| formula | space group | method | cell volume per atom [Å^3/atom] | measured |
|---|---|---|---|---|
| Al6MoO16Sr4 | I-4m2 | DFT-r2SCAN | 15.7 | - |
| CuFeO5P | Pnma | r2SCAN+U | 10.8 | volume = 10.77 Å³/atom (diffraction) |
| ordered Ga0.5Al0.5As0.5P0.5 | R3m | DFT-r2SCAN | 21.6 | - |
| InSbTe2 | R3m | r2SCAN+rVV10 | 32.7 | - |
| RbInTe2 | I4/mcm | r2SCAN+rVV10 | 35.9 | - |
| BaCu2O4 | I41/a | DFT-r2SCAN | 13.3 | - |
| NdO3V | P-1 | r2SCAN+U | 11.9 | NdO3V (Pm-3m): volume = 11.77 Å³/atom (diffraction) |
| CuFe2O8Sr3 | Pmm2 | r2SCAN+U | 12.2 | - |